ordered W₀.₅Mo₀.₅S₂ (Pm) / LDA (VWN) / theoretical band gap: 0.8 eV [observed: W0.5Mo0.5S2 (alloy, P63/mmc): band gap 1.4 eV (photoluminescence at ambient conditions)]
yttrium scandium nitride YSc₄N₅ (C2/m), +2% biaxial strain in the (001) plane / DFT (r2SCAN) / lattice constant a: 10.99 Å / lattice constant b: 3.310 Å / lattice constant c: 7.961 Å / density: 4.503 g/cm³ / mean distance to the nearest neighbour: 2.238 Å / shortest distance from N to its first shell of neighbours: 2.183 Å
Ba2HfZrTe6 (P-3m1), at 1 GPa / DFT (PBE) / lattice constant a: 7.734 Å / lattice constant c: 6.565 Å / density: 6.396 g/cm³ / mean distance to the nearest neighbour: 3.076 Å / shortest distance from Ba to its first shell of neighbours: 3.863 Å / longest distance from Ba to its first shell of neighbours: 3.920 Å
ZrSi (Pnma), on the lattice of IrSi / DFT (PBE) / density of states within about 0.4 eV of the Fermi level: 0.755 states/eV per atom
bcc Fe (Im-3m), +2% biaxial strain in the (001) plane / revTPSS / density of states within about 0.2 eV of the Fermi level: 0.933 states/eV per atom / mean Fermi velocity: 4.002 10⁵ m/s / spin polarisation near the Fermi level: 44.28 % / largest spin moment on one atom: 2.186 μB / energy relative to the unstrained cell: 8.364 meV/atom / mean in-plane stress, positive in tension: 6.180 GPa [observed: unstrained Fe (Im-3m): ordered moment 2.2 μB (for Fe, polarized neutron diffraction)]
Ni2AuIn3 (Cmmm), +2% uniaxial strain along [010], other dimensions held / DFT (PBE) / density of states within about 0.2 eV of the Fermi level: 0.537 states/eV per atom / energy relative to the unstrained cell: 3.296 meV/atom / uniaxial stress, positive in tension: 2.779 GPa
strontium hafnium titanium oxide Sr₂HfTiO₆ (I4/m) / DFT (PBE) / lattice constant a: 5.670 Å / lattice constant c: 8.121 Å / density: 6.329 g/cm³ / mean distance to the nearest neighbour: 2.123 Å / shortest distance from Ti to its first shell of neighbours: 1.982 Å / longest distance from Ti to its first shell of neighbours: 1.984 Å
B1 SrTe, +0.8% biaxial strain in the (001) plane / MACE-MPA-0 (machine-learned potential) / volume: 38 Å³ per atom
O'3-NaNiO₂ (C2/m) / MACE-MPA-0 (machine-learned potential) / volume: 10 Å³ per atom [observed: volume 9.98 Å³/atom (diffraction)]
ferroelectric LiNbO₃ (R3c) / vdW-DF / bulk modulus: 100 GPa [observed: bulk modulus 115.4 GPa (single crystal, 298 K, constant E, Reuss value from measured single-crystal elastic constants)]
Eu-Al compound EuAl₄ (I4/mmm) / PET-OMat-S (machine-learned potential) (remark: without LO-TO splitting) / top optical phonon: 380 cm⁻¹
Si₂CGe (Cm), +3.6% shear strain between [010] and [001] / DFT-LDA / theoretical band gap: 0.0 eV
HgZnSeTe (R3m), -3% biaxial strain in the (10-10) plane / PET-MAD-S 1.6 (machine-learned potential) / volume: 28 Å³ per atom
tantalum tungsten molybdenum nitride TaWMo₂N₂ (P2₁/m) / DFT (PBEsol) / lattice constant a: 6.089 Å / lattice constant b: 3.045 Å / lattice constant c: 7.745 Å / density: 13.52 g/cm³ / mean distance to the nearest neighbour: 2.139 Å / β of the conventional cell: 90.04 °
lead cadmium oxide PbCdO₂ (P4/mmm) / DFT (PBEsol) / volume: 15 Å³ per atom
lithium copper sulfide Li₂CuS₂ (I4̄) / DFT (PBE) / density: 2.759 g/cm³ / mean distance to the nearest neighbour: 2.362 Å / lattice constant a: 5.542 Å / lattice constant c: 11.10 Å